Relaxed structures from a DFT study of interstitial Ti in Sb2Se3 (Pnma)

They can include metastable forms and reference structures, such as a clean host or a free molecule. Learned potentials proposed many of the starting structures, and made any amorphous part.

A periodic cell (Sb24Se36Ti, charge +1, net moment 3 μB), relaxed in HSE06 with forces of up to 0.11 eV/Å left:
61
Lattice="0 0 -11.609 0 -11.9659 0 -12.0115 0 0" pbc="T T T"
Sb -4.299 -4.981 -11.286
Sb -4.332 -8.985 -11.154
Sb -4.355 -0.977 -11.172
Se -10.359 -9.197 -10.912
Se -10.447 -4.997 -10.922
Se -10.353 -0.831 -10.894
Se -6.71 -5.012 -10.268
Ti -8.407 -10.998 -10.063
Se -6.711 -1.073 -10.065
Se -6.704 -8.938 -10.037
Sb -11.805 -10.988 -9.684
Sb -11.573 -6.957 -9.571
Sb -11.589 -3.043 -9.555
Se -3.577 -2.998 -9.451
Se -3.528 -10.981 -9.391
Se -3.561 -6.985 -9.449
Se -9.494 -6.965 -7.959
Se -9.748 -10.961 -7.855
Se -9.497 -2.985 -7.95
Sb -5.634 -10.933 -7.774
Sb -5.646 -6.938 -7.785
Sb -5.654 -3.002 -7.783
Se -0.629 -4.96 -7.283
Se -0.669 -8.894 -7.173
Se -0.675 -1.021 -7.175
Se -4.462 -8.91 -6.468
Se -4.42 -4.962 -6.472
Se -4.48 -1.01 -6.475
Sb -10.297 -4.971 -6.219
Sb -10.344 -8.851 -6.086
Sb -10.348 -1.077 -6.104
Sb -1.729 -10.914 -5.384
Se -7.474 -11.03 -5.264
Sb -1.771 -6.89 -5.317
Sb -1.766 -2.973 -5.3
Se -7.518 -6.989 -5.208
Se -7.53 -3.092 -5.199
Se -11.421 -10.94 -4.272
Se -11.427 -6.932 -4.243
Se -11.424 -3.008 -4.234
Sb -6.301 -9.008 -3.96
Sb -6.303 -1.069 -3.97
Sb -6.364 -5.034 -3.825
Se -2.508 -8.93 -3.554
Se -2.54 -4.948 -3.469
Se -2.51 -0.962 -3.544
Se -8.559 -8.973 -2.49
Se -8.563 -1.062 -2.486
Se -8.53 -5.02 -2.265
Sb -0.398 -8.928 -1.998
Sb -0.385 -0.957 -2.01
Sb -0.424 -4.948 -1.891
Se -5.296 -10.986 -1.727
Se -5.412 -7.033 -1.515
Se -5.407 -2.986 -1.517
Sb -7.769 -11 -1.096
Se -1.529 -10.934 -0.589
Sb -7.753 -6.966 -0.462
Se -1.505 -6.973 -0.545
Sb -7.757 -3.071 -0.473
Se -1.494 -2.916 -0.545

A periodic cell (Sb24Se36Ti), relaxed in HSE06:
61
Lattice="0 0 -11.609 0 -11.9659 0 -12.0115 0 0" pbc="T T T"
Sb -4.28 -8.956 -11.199
Sb -4.279 -4.941 -11.227
Sb -4.261 -0.913 -11.195
Se -10.511 -5.019 -10.97
Se -10.483 -9 -10.91
Se -10.494 -0.996 -10.846
Se -6.627 -4.953 -10.179
Se -6.641 -0.986 -10.157
Se -6.658 -8.912 -10.141
Sb -11.728 -6.962 -9.632
Sb -11.744 -3.057 -9.565
Sb -11.79 -10.975 -9.481
Se -3.458 -6.929 -9.425
Se -3.469 -2.955 -9.42
Se -3.605 -10.922 -9.349
Se -9.537 -10.963 -8.106
Se -9.552 -6.985 -8.118
Se -9.535 -3.027 -8.114
Sb -5.769 -10.906 -7.859
Sb -5.599 -6.886 -7.876
Sb -5.6 -2.946 -7.86
Se -0.61 -1.056 -7.38
Se -0.654 -8.927 -7.324
Se -0.673 -4.977 -7.287
Se -4.555 -8.921 -6.503
Se -4.471 -4.91 -6.46
Se -4.552 -0.912 -6.491
Sb -10.278 -8.929 -6.321
Sb -10.294 -4.996 -6.263
Sb -10.262 -1.088 -6.317
Sb -1.795 -10.966 -5.556
Sb -1.71 -6.991 -5.251
Sb -1.694 -3.031 -5.346
Se -7.579 -10.978 -5.192
Se -7.537 -6.997 -5.215
Se -7.547 -2.991 -5.208
Se -11.411 -10.984 -4.496
Se -11.29 -3.019 -4.485
Se -11.307 -6.963 -4.4
Sb -6.316 -8.987 -3.968
Sb -6.338 -1.002 -3.94
Sb -6.396 -4.996 -3.842
Se -2.431 -9.15 -3.608
Se -2.349 -0.825 -3.553
Se -2.4 -4.952 -3.54
Ti -1.027 -10.967 -2.425
Se -8.449 -8.981 -2.287
Se -8.542 -4.958 -2.291
Se -8.461 -0.944 -2.265
Sb -11.519 -8.499 -1.674
Sb -0.286 -4.914 -1.748
Sb -11.575 -1.419 -1.621
Se -5.323 -10.929 -1.495
Se -5.38 -6.942 -1.54
Se -5.376 -2.948 -1.545
Se -1.48 -6.972 -0.655
Se -1.531 -2.904 -0.6
Sb -7.679 -10.944 -0.46
Sb -7.752 -6.967 -0.528
Sb -7.731 -2.97 -0.513
Se -1.699 -10.805 -0.228

A periodic cell (Sb24Se36Ti, charge -1, net moment 1 μB), relaxed in HSE06:
61
Lattice="0 0 -11.609 0 -11.9659 0 -12.0115 0 0" pbc="T T T"
Sb -4.284 -4.939 -11.26
Sb -4.243 -8.959 -11.206
Sb -4.232 -0.902 -11.201
Se -10.52 -5.004 -10.959
Se -10.454 -8.991 -10.869
Se -10.457 -0.992 -10.802
Se -6.649 -8.915 -10.17
Se -6.631 -4.95 -10.203
Se -6.635 -0.981 -10.174
Sb -11.724 -6.958 -9.558
Sb -11.816 -10.968 -9.534
Sb -11.743 -3.059 -9.479
Se -3.467 -6.92 -9.434
Se -3.48 -2.962 -9.429
Se -3.639 -10.918 -9.346
Se -9.535 -10.965 -8.097
Se -9.518 -6.947 -8.114
Se -9.508 -3.045 -8.097
Sb -5.826 -10.9 -7.9
Sb -5.621 -6.881 -7.895
Sb -5.626 -2.945 -7.89
Se -0.644 -8.89 -7.367
Se -0.617 -1.07 -7.388
Se -0.661 -4.981 -7.333
Se -4.579 -8.92 -6.54
Se -4.483 -4.91 -6.494
Se -4.584 -0.908 -6.533
Sb -10.286 -8.936 -6.362
Sb -10.282 -1.078 -6.321
Sb -10.33 -4.998 -6.245
Sb -1.874 -10.963 -5.506
Sb -1.752 -2.968 -5.261
Se -7.569 -10.978 -5.182
Se -7.529 -6.997 -5.213
Sb -1.764 -7.031 -5.178
Se -7.539 -2.994 -5.208
Se -11.423 -10.972 -4.558
Se -11.33 -2.988 -4.459
Se -11.347 -6.97 -4.386
Sb -6.286 -8.988 -3.978
Sb -6.307 -1.007 -3.953
Sb -6.368 -4.997 -3.864
Se -2.487 -9.182 -3.597
Se -2.434 -0.808 -3.609
Se -2.42 -4.952 -3.511
Ti -0.841 -10.994 -2.398
Se -8.426 -8.976 -2.307
Se -8.531 -4.957 -2.317
Se -8.445 -0.948 -2.288
Sb -0.24 -4.921 -1.677
Sb -11.471 -8.442 -1.633
Se -5.373 -6.942 -1.552
Se -5.373 -2.945 -1.558
Sb -11.504 -1.528 -1.552
Se -5.312 -10.928 -1.513
Se -1.478 -6.996 -0.652
Sb -7.76 -6.968 -0.551
Se -1.539 -2.912 -0.596
Sb -7.672 -10.944 -0.477
Sb -7.747 -2.968 -0.544
Se -1.664 -10.842 -0.173

A periodic cell (Sb24Se36Ti, charge -2), relaxed in HSE06:
61
Lattice="0 0 -11.609 0 -11.9659 0 -12.0115 0 0" pbc="T T T"
Sb -3.888 -8.956 -11.057
Sb -4.161 -0.81 -11.088
Se -10.612 -8.997 -11.026
Sb -4.192 -5.146 -11.048
Se -10.49 -5.035 -10.985
Se -10.475 -1.022 -10.994
Se -6.572 -1.078 -10.27
Se -6.57 -4.895 -10.151
Se -7.244 -9.018 -9.92
Sb -11.753 -11.03 -9.723
Sb -11.793 -6.984 -9.705
Sb -11.649 -3.023 -9.632
Se -3.414 -2.944 -9.34
Se -3.482 -10.893 -9.227
Se -3.424 -7.083 -9.217
Ti -5.254 -8.956 -8.644
Se -9.64 -10.944 -8.095
Se -9.66 -7.015 -8.11
Se -9.483 -2.996 -8.111
Sb -5.508 -2.929 -7.723
Sb -6.453 -11.433 -7.477
Sb -6.497 -6.454 -7.503
Se -0.612 -4.973 -7.363
Se -0.615 -0.998 -7.353
Se -0.71 -8.963 -7.284
Se -4.484 -5.025 -6.524
Se -4.457 -0.874 -6.452
Sb -10.253 -5.01 -6.342
Sb -10.266 -0.993 -6.335
Sb -10.353 -8.977 -6.235
Se -4.295 -8.949 -6.243
Sb -1.784 -10.924 -5.413
Sb -1.774 -7.016 -5.416
Sb -1.729 -2.985 -5.401
Se -7.438 -10.893 -5.086
Se -7.464 -7.121 -5.139
Se -7.398 -3.046 -5.095
Se -11.376 -10.975 -4.383
Se -11.366 -6.96 -4.392
Se -11.36 -2.986 -4.443
Sb -5.839 -8.991 -4.105
Sb -6.292 -4.995 -3.684
Sb -6.242 -1.107 -3.686
Se -2.387 -8.963 -3.586
Se -2.443 -4.929 -3.596
Se -2.446 -1.013 -3.593
Se -8.328 -8.967 -2.256
Se -8.476 -5.065 -2.271
Se -8.448 -0.991 -2.292
Sb -0.291 -1.005 -2.06
Sb -0.214 -8.927 -2.019
Sb -0.297 -4.896 -2.036
Se -5.318 -3.036 -1.639
Se -5.256 -10.938 -1.377
Se -5.267 -7.005 -1.293
Se -1.455 -10.961 -0.769
Se -1.48 -6.892 -0.783
Se -1.49 -2.946 -0.68
Sb -7.671 -10.928 -0.496
Sb -7.707 -7.08 -0.461
Sb -7.62 -2.992 -0.45

A periodic cell (Sb24Se36Ti, charge +3, net moment 1 μB), relaxed in HSE06:
61
Lattice="0 0 -11.609 0 -11.9659 0 -12.0115 0 0" pbc="T T T"
Sb -4.348 -4.995 -11.293
Sb -4.366 -9.029 -11.129
Sb -4.376 -0.972 -11.126
Se -10.348 -9.132 -10.894
Se -10.499 -4.999 -10.886
Se -10.351 -0.821 -10.906
Se -6.744 -5.016 -10.259
Se -6.783 -9.008 -10.118
Se -6.766 -1.006 -10.069
Ti -8.529 -10.982 -10.037
Sb -11.762 -10.964 -9.65
Sb -11.569 -6.973 -9.462
Se -3.605 -7.016 -9.46
Se -3.6 -2.997 -9.465
Se -3.496 -10.977 -9.371
Sb -11.576 -3.029 -9.437
Se -9.44 -6.999 -7.95
Se -9.436 -2.944 -7.957
Se -9.67 -10.966 -7.866
Sb -5.656 -6.948 -7.758
Sb -5.656 -3.001 -7.767
Sb -5.602 -10.96 -7.732
Se -0.519 -4.961 -7.455
Se -0.622 -8.91 -7.193
Se -0.626 -1.008 -7.194
Se -4.433 -4.978 -6.491
Se -4.449 -1.027 -6.456
Se -4.456 -8.908 -6.441
Sb -10.207 -4.967 -6.287
Sb -10.345 -8.805 -6.001
Sb -10.341 -1.113 -6.016
Sb -1.703 -10.92 -5.431
Se -7.466 -11.03 -5.292
Sb -1.777 -6.928 -5.267
Sb -1.776 -2.947 -5.27
Se -7.522 -6.975 -5.204
Se -7.524 -3.096 -5.218
Se -11.415 -10.946 -4.276
Se -11.381 -6.89 -4.309
Se -11.39 -3.024 -4.298
Sb -6.324 -9.005 -3.966
Sb -6.324 -1.067 -3.972
Sb -6.368 -5.027 -3.804
Se -2.491 -8.913 -3.574
Se -2.504 -0.98 -3.575
Se -2.461 -4.954 -3.48
Se -8.601 -8.963 -2.509
Se -8.601 -1.085 -2.516
Se -8.555 -5.01 -2.28
Sb -0.39 -8.912 -1.987
Sb -0.39 -0.946 -2.006
Sb -0.376 -4.924 -1.789
Se -5.364 -11.003 -1.718
Se -5.441 -7.047 -1.522
Se -5.44 -2.968 -1.495
Sb -7.815 -11.016 -1.147
Se -1.538 -10.907 -0.646
Se -1.509 -2.886 -0.551
Sb -7.786 -6.969 -0.492
Se -1.513 -6.956 -0.545
Sb -7.79 -3.094 -0.472

A periodic cell (Sb24Se36Ti, charge +1, net moment 1 μB), relaxed in HSE06:
61
Lattice="0 0 -11.609 0 -11.9659 0 -12.0115 0 0" pbc="T T T"
Sb -4.407 -8.994 -11.343
Sb -4.217 -4.92 -11.278
Se -10.379 -5.042 -11.173
Sb -4.226 -0.97 -11.233
Se -10.352 -1.194 -11.043
Se -10.614 -9.198 -10.83
Se -6.708 -8.964 -10.141
Ti -1.13 -8.826 -10.143
Se -6.526 -5.018 -10.148
Se -6.555 -0.973 -10.143
Sb -11.607 -3.196 -9.752
Sb -11.461 -11.311 -9.637
Se -3.328 -7.051 -9.458
Sb -11.947 -6.348 -9.488
Se -3.419 -2.978 -9.455
Se -3.443 -10.868 -9.433
Se -9.782 -6.815 -8.055
Se -9.48 -11.1 -7.965
Se -9.575 -3.092 -8.011
Sb -5.55 -2.964 -7.877
Sb -5.546 -10.91 -7.806
Sb -5.433 -6.986 -7.802
Se -0.803 -8.951 -7.432
Se -0.72 -1.116 -7.14
Se -0.754 -4.795 -6.904
Se -4.39 -4.934 -6.468
Se -4.434 -0.963 -6.482
Se -4.431 -8.966 -6.372
Sb -10.467 -8.943 -6.347
Sb -10.286 -4.996 -6.174
Sb -10.321 -1.031 -6.243
Sb -1.809 -11.015 -5.316
Se -7.538 -7.005 -5.261
Se -7.552 -11.004 -5.211
Sb -1.838 -6.923 -5.241
Se -7.511 -3.022 -5.243
Sb -1.806 -2.986 -5.201
Se -11.394 -10.939 -4.409
Se -11.426 -7.072 -4.353
Se -11.499 -2.904 -3.982
Sb -6.393 -5.027 -3.902
Sb -6.402 -1.02 -3.905
Sb -6.453 -8.995 -3.833
Se -2.493 -9.006 -3.524
Se -2.561 -5.07 -3.419
Se -2.557 -0.793 -3.37
Se -8.475 -4.957 -2.263
Se -8.568 -8.977 -2.229
Se -8.474 -1.035 -2.245
Sb -0.298 -1.046 -2.122
Sb -0.347 -9.021 -1.992
Sb -0.323 -5.003 -1.985
Se -5.388 -6.96 -1.559
Se -5.407 -10.973 -1.519
Se -5.277 -2.989 -1.501
Se -1.448 -2.997 -0.681
Se -1.586 -7.089 -0.635
Sb -7.723 -6.976 -0.458
Sb -7.65 -3.003 -0.458
Sb -7.776 -10.966 -0.445
Se -1.614 -10.674 -0.398

A periodic cell (Sb24Se36Ti, charge +4), relaxed in DD-RSH-CAM:
61
Lattice="0 0 -11.609 0 -11.9659 0 -12.0115 0 0" pbc="T T T"
Sb -4.365 -4.988 -11.295
Sb -4.385 -9.042 -11.143
Sb -4.412 -0.95 -11.145
Se -10.259 -9.209 -10.918
Se -10.52 -4.989 -10.889
Se -10.287 -0.804 -10.934
Se -6.764 -5.013 -10.249
Ti -8.548 -10.986 -10.074
Se -6.846 -9.061 -10.111
Se -6.852 -0.938 -10.066
Sb -11.757 -10.969 -9.656
Se -3.629 -7.031 -9.47
Se -3.641 -2.965 -9.477
Se -3.517 -10.977 -9.376
Sb -11.607 -6.925 -9.391
Sb -11.579 -3.017 -9.42
Se -9.419 -7.009 -7.968
Se -9.417 -2.95 -7.968
Se -9.568 -10.982 -7.921
Sb -5.68 -6.948 -7.754
Sb -5.61 -10.946 -7.672
Sb -5.689 -3 -7.747
Se -0.503 -4.985 -7.509
Se -0.6 -8.93 -7.233
Se -0.605 -1.005 -7.218
Se -4.449 -4.974 -6.493
Se -4.446 -8.886 -6.413
Se -4.446 -1.032 -6.432
Sb -10.165 -4.976 -6.298
Sb -10.332 -8.809 -6.005
Sb -10.327 -1.138 -6.007
Sb -1.697 -10.932 -5.426
Se -7.467 -11.021 -5.287
Se -7.533 -6.959 -5.209
Sb -1.782 -6.946 -5.236
Se -7.534 -3.095 -5.218
Sb -1.781 -2.943 -5.241
Se -11.394 -10.955 -4.279
Se -11.352 -6.9 -4.32
Se -11.362 -3.046 -4.317
Sb -6.321 -8.991 -3.958
Sb -6.315 -1.061 -3.966
Sb -6.357 -5.024 -3.809
Se -2.48 -8.937 -3.555
Se -2.493 -0.972 -3.559
Se -2.437 -4.962 -3.472
Se -8.63 -8.939 -2.522
Se -8.629 -1.092 -2.53
Se -8.582 -5.012 -2.299
Sb -0.352 -8.914 -1.986
Sb -0.354 -0.955 -1.997
Se -5.383 -10.993 -1.741
Sb -0.327 -4.931 -1.729
Se -5.453 -7.047 -1.523
Se -5.452 -2.958 -1.499
Sb -7.846 -11.005 -1.167
Se -1.489 -10.917 -0.609
Sb -7.811 -6.961 -0.501
Se -1.506 -6.968 -0.539
Sb -7.824 -3.105 -0.5
Se -1.509 -2.879 -0.546

A periodic cell (Sb24Se36Ti, charge +2, net moment 2 μB), relaxed in DD-RSH-CAM with forces of up to 0.18 eV/Å left:
61
Lattice="0 0 -11.609 0 -11.9659 0 -12.0115 0 0" pbc="T T T"
Sb -4.312 -4.981 -11.279
Sb -4.345 -0.977 -11.157
Sb -4.361 -8.993 -11.13
Se -10.413 -9.118 -10.89
Se -10.476 -5.008 -10.896
Se -10.433 -0.88 -10.875
Se -6.728 -5.008 -10.266
Ti -8.51 -10.996 -10.134
Se -6.72 -8.94 -9.998
Se -6.693 -1.041 -10.035
Sb -11.809 -10.978 -9.576
Sb -11.577 -6.999 -9.5
Sb -11.597 -3.017 -9.477
Se -3.558 -3.003 -9.46
Se -3.478 -10.975 -9.384
Se -3.558 -6.982 -9.45
Se -9.466 -2.963 -7.952
Se -9.72 -10.957 -7.851
Se -9.463 -6.998 -7.944
Sb -5.619 -10.948 -7.798
Sb -5.645 -6.933 -7.77
Sb -5.64 -3.003 -7.768
Se -0.575 -4.972 -7.363
Se -0.64 -8.906 -7.177
Se -0.65 -1.024 -7.193
Se -4.451 -8.904 -6.458
Se -4.4 -4.961 -6.457
Se -4.45 -1.018 -6.461
Sb -10.254 -4.977 -6.23
Sb -10.326 -1.075 -6.07
Sb -10.316 -8.872 -6.042
Sb -1.733 -10.926 -5.385
Se -7.471 -11.029 -5.306
Sb -1.767 -6.92 -5.303
Sb -1.774 -2.973 -5.288
Se -7.518 -6.965 -5.218
Se -7.517 -3.107 -5.229
Se -11.419 -10.955 -4.263
Se -11.397 -6.919 -4.273
Se -11.401 -3.015 -4.267
Sb -6.314 -8.996 -3.981
Sb -6.304 -1.068 -3.995
Sb -6.342 -5.027 -3.812
Se -2.504 -8.922 -3.567
Se -2.512 -0.984 -3.56
Se -2.511 -4.954 -3.471
Se -8.6 -8.949 -2.531
Se -8.603 -1.1 -2.55
Se -8.546 -5.012 -2.272
Sb -0.389 -8.921 -1.987
Sb -0.39 -0.948 -1.991
Sb -0.389 -4.934 -1.858
Se -5.346 -10.993 -1.731
Se -5.418 -7.046 -1.527
Se -5.415 -2.963 -1.516
Sb -7.815 -11.018 -1.185
Se -1.546 -10.91 -0.633
Sb -7.76 -6.965 -0.468
Se -1.51 -6.957 -0.547
Sb -7.775 -3.07 -0.488
Se -1.506 -2.902 -0.545

A periodic cell (Sb24Se36Ti, charge +1, net moment 3 μB), relaxed in DD-RSH-CAM with forces of up to 0.12 eV/Å left:
61
Lattice="0 0 -11.609 0 -11.9659 0 -12.0115 0 0" pbc="T T T"
Sb -4.294 -4.981 -11.287
Sb -4.313 -8.978 -11.156
Sb -4.341 -0.983 -11.171
Se -10.384 -9.186 -10.91
Se -10.456 -4.997 -10.925
Se -10.379 -0.845 -10.888
Se -6.715 -5.013 -10.264
Se -6.7 -1.09 -10.064
Ti -8.411 -10.995 -10.047
Se -6.693 -8.923 -10.032
Sb -11.846 -10.987 -9.683
Sb -11.597 -6.957 -9.553
Sb -11.613 -3.04 -9.54
Se -3.513 -10.98 -9.389
Se -3.544 -6.979 -9.443
Se -3.562 -3.005 -9.444
Se -9.486 -6.97 -7.968
Se -9.489 -2.982 -7.958
Se -9.771 -10.959 -7.842
Sb -5.637 -10.935 -7.775
Sb -5.652 -6.932 -7.785
Sb -5.658 -3.008 -7.781
Se -0.627 -4.964 -7.303
Se -0.676 -8.885 -7.168
Se -0.682 -1.027 -7.172
Se -4.461 -8.908 -6.464
Se -4.418 -4.963 -6.456
Se -4.476 -1.013 -6.469
Sb -10.288 -4.971 -6.223
Sb -10.336 -8.851 -6.084
Sb -10.341 -1.075 -6.101
Sb -1.739 -10.915 -5.378
Se -7.467 -11.03 -5.276
Sb -1.784 -6.887 -5.308
Sb -1.778 -2.981 -5.296
Se -7.517 -6.987 -5.222
Se -7.531 -3.098 -5.212
Se -11.418 -10.939 -4.27
Se -11.426 -6.928 -4.24
Se -11.421 -3.012 -4.237
Sb -6.286 -9.003 -3.971
Sb -6.29 -1.075 -3.981
Sb -6.353 -5.036 -3.827
Se -2.516 -8.925 -3.549
Se -2.559 -4.945 -3.453
Se -2.511 -0.964 -3.538
Se -8.561 -8.967 -2.503
Se -8.568 -1.066 -2.499
Se -8.533 -5.021 -2.267
Sb -0.385 -8.928 -1.999
Sb -0.365 -0.958 -2.012
Sb -0.412 -4.944 -1.891
Se -5.283 -10.986 -1.747
Se -5.403 -7.033 -1.523
Se -5.399 -2.987 -1.528
Sb -7.761 -11 -1.118
Se -1.54 -10.936 -0.586
Sb -7.756 -6.972 -0.463
Se -1.499 -6.972 -0.537
Sb -7.762 -3.069 -0.476
Se -1.492 -2.91 -0.536

A periodic cell (Sb24Se36Ti), relaxed in DD-RSH-CAM:
61
Lattice="0 0 -11.609 0 -11.9659 0 -12.0115 0 0" pbc="T T T"
Sb -4.27 -8.956 -11.201
Sb -4.27 -4.942 -11.232
Sb -4.251 -0.911 -11.197
Se -10.508 -5.021 -10.971
Se -10.47 -8.998 -10.907
Se -10.483 -1 -10.84
Se -6.629 -4.953 -10.169
Se -6.645 -0.985 -10.151
Se -6.661 -8.911 -10.134
Sb -11.745 -6.964 -9.635
Sb -11.762 -3.056 -9.567
Sb -11.795 -10.973 -9.487
Se -3.45 -6.928 -9.421
Se -3.463 -2.955 -9.417
Se -3.599 -10.921 -9.341
Se -9.535 -10.966 -8.108
Se -9.551 -6.98 -8.121
Se -9.532 -3.033 -8.118
Sb -5.778 -10.906 -7.863
Sb -5.607 -6.887 -7.875
Sb -5.607 -2.945 -7.858
Se -0.616 -1.054 -7.38
Se -0.661 -8.927 -7.322
Se -0.683 -4.982 -7.289
Se -4.552 -8.923 -6.494
Se -4.47 -4.91 -6.454
Se -4.55 -0.908 -6.482
Sb -10.271 -8.924 -6.32
Sb -10.287 -4.995 -6.264
Sb -10.253 -1.093 -6.316
Sb -1.806 -10.969 -5.576
Sb -1.697 -3.038 -5.347
Se -7.583 -10.98 -5.201
Se -7.536 -6.997 -5.225
Sb -1.71 -6.983 -5.249
Se -7.548 -2.993 -5.218
Se -11.415 -10.985 -4.496
Se -11.288 -3.016 -4.474
Se -11.303 -6.966 -4.387
Sb -6.308 -8.988 -3.977
Sb -6.331 -1.002 -3.947
Sb -6.385 -4.997 -3.845
Se -2.436 -9.158 -3.593
Se -2.408 -4.95 -3.528
Se -2.355 -0.825 -3.539
Ti -1.023 -10.97 -2.45
Se -8.465 -8.977 -2.294
Se -8.549 -4.957 -2.298
Se -8.478 -0.946 -2.269
Sb -11.513 -8.512 -1.68
Sb -0.265 -4.907 -1.743
Se -5.374 -2.945 -1.553
Sb -11.568 -1.418 -1.626
Se -5.327 -10.927 -1.502
Se -5.378 -6.943 -1.549
Se -1.47 -6.964 -0.634
Se -1.528 -2.904 -0.581
Sb -7.691 -10.943 -0.459
Sb -7.76 -6.963 -0.526
Sb -7.737 -2.972 -0.512
Se -1.691 -10.796 -0.237

A periodic cell (Sb24Se36Ti, charge -1, net moment 1 μB), relaxed in DD-RSH-CAM:
61
Lattice="0 0 -11.609 0 -11.9659 0 -12.0115 0 0" pbc="T T T"
Sb -4.276 -4.939 -11.26
Sb -4.235 -8.961 -11.206
Sb -4.222 -0.9 -11.201
Se -10.519 -5.008 -10.959
Se -10.443 -8.986 -10.865
Se -10.449 -0.999 -10.797
Se -6.653 -8.911 -10.163
Se -6.635 -4.95 -10.197
Se -6.639 -0.983 -10.169
Sb -11.738 -6.96 -9.557
Sb -11.821 -10.967 -9.535
Sb -11.756 -3.06 -9.479
Se -3.46 -6.922 -9.431
Se -3.473 -2.96 -9.424
Se -3.635 -10.918 -9.335
Se -9.527 -10.966 -8.098
Se -9.517 -6.947 -8.117
Se -9.508 -3.048 -8.098
Sb -5.84 -10.9 -7.903
Sb -5.63 -6.88 -7.894
Sb -5.633 -2.944 -7.89
Se -0.652 -8.892 -7.367
Se -0.622 -1.07 -7.389
Se -0.667 -4.982 -7.329
Se -4.581 -8.92 -6.532
Se -4.482 -4.908 -6.484
Se -4.586 -0.904 -6.524
Sb -10.282 -8.933 -6.358
Sb -10.274 -1.079 -6.321
Sb -10.32 -4.999 -6.246
Sb -1.886 -10.964 -5.524
Sb -1.755 -2.974 -5.272
Se -7.572 -10.981 -5.188
Se -7.529 -6.998 -5.224
Sb -1.764 -7.026 -5.187
Se -7.538 -2.996 -5.218
Se -11.428 -10.974 -4.567
Se -11.328 -2.988 -4.457
Se -11.343 -6.97 -4.379
Sb -6.279 -8.989 -3.983
Sb -6.299 -1.008 -3.957
Sb -6.358 -4.998 -3.865
Se -2.494 -9.177 -3.601
Se -2.441 -0.815 -3.611
Se -2.425 -4.952 -3.509
Ti -0.845 -10.996 -2.414
Se -8.44 -8.974 -2.31
Se -8.539 -4.957 -2.323
Se -8.459 -0.948 -2.289
Sb -0.219 -4.917 -1.676
Sb -11.455 -8.426 -1.631
Se -5.371 -6.942 -1.556
Se -5.369 -2.942 -1.563
Se -5.313 -10.928 -1.521
Sb -11.487 -1.551 -1.55
Sb -7.769 -6.965 -0.551
Se -1.47 -6.99 -0.629
Se -1.537 -2.915 -0.577
Sb -7.679 -10.943 -0.475
Sb -7.753 -2.97 -0.545
Se -1.66 -10.831 -0.166

A periodic cell (Sb24Se36Ti, charge -2), relaxed in DD-RSH-CAM:
61
Lattice="0 0 -11.609 0 -11.9659 0 -12.0115 0 0" pbc="T T T"
Sb -3.882 -8.951 -11.077
Sb -4.188 -5.124 -11.059
Sb -4.154 -0.826 -11.101
Se -10.607 -8.995 -11.039
Se -10.499 -5.043 -10.994
Se -10.481 -1.023 -11.006
Se -6.571 -1.075 -10.259
Se -6.574 -4.9 -10.138
Se -7.228 -9.017 -9.909
Sb -11.759 -11.026 -9.729
Sb -11.813 -6.992 -9.702
Sb -11.655 -3.026 -9.625
Se -3.423 -2.943 -9.335
Se -3.483 -10.897 -9.224
Se -3.416 -7.081 -9.213
Ti -5.224 -8.956 -8.64
Se -9.628 -10.944 -8.095
Se -9.656 -7.01 -8.115
Se -9.471 -2.996 -8.118
Sb -5.538 -2.923 -7.709
Sb -6.453 -11.423 -7.494
Sb -6.496 -6.465 -7.52
Se -0.615 -4.975 -7.373
Se -0.618 -0.992 -7.362
Se -0.716 -8.96 -7.283
Se -4.493 -5.024 -6.519
Se -4.463 -0.868 -6.439
Sb -10.247 -5.006 -6.341
Sb -10.262 -0.997 -6.333
Sb -10.346 -8.973 -6.238
Se -4.306 -8.951 -6.246
Sb -1.798 -10.92 -5.407
Sb -1.789 -7.016 -5.412
Sb -1.728 -2.984 -5.397
Se -7.445 -10.91 -5.089
Se -7.466 -7.119 -5.149
Se -7.407 -3.05 -5.106
Se -11.375 -10.977 -4.38
Se -11.365 -6.957 -4.393
Se -11.35 -2.987 -4.441
Sb -5.875 -8.999 -4.069
Sb -6.285 -5.005 -3.701
Sb -6.236 -1.102 -3.703
Se -2.399 -8.961 -3.576
Se -2.442 -4.927 -3.587
Se -2.446 -1.013 -3.581
Se -8.314 -8.971 -2.267
Se -8.478 -5.06 -2.271
Se -8.45 -0.992 -2.295
Sb -0.273 -1.003 -2.051
Sb -0.201 -8.924 -2.024
Sb -0.28 -4.896 -2.018
Se -5.308 -3.04 -1.626
Se -5.254 -10.937 -1.397
Se -5.264 -7.005 -1.314
Se -1.452 -10.951 -0.757
Se -1.483 -6.894 -0.775
Se -1.486 -2.944 -0.665
Sb -7.669 -10.941 -0.483
Sb -7.705 -7.074 -0.452
Sb -7.631 -2.992 -0.46
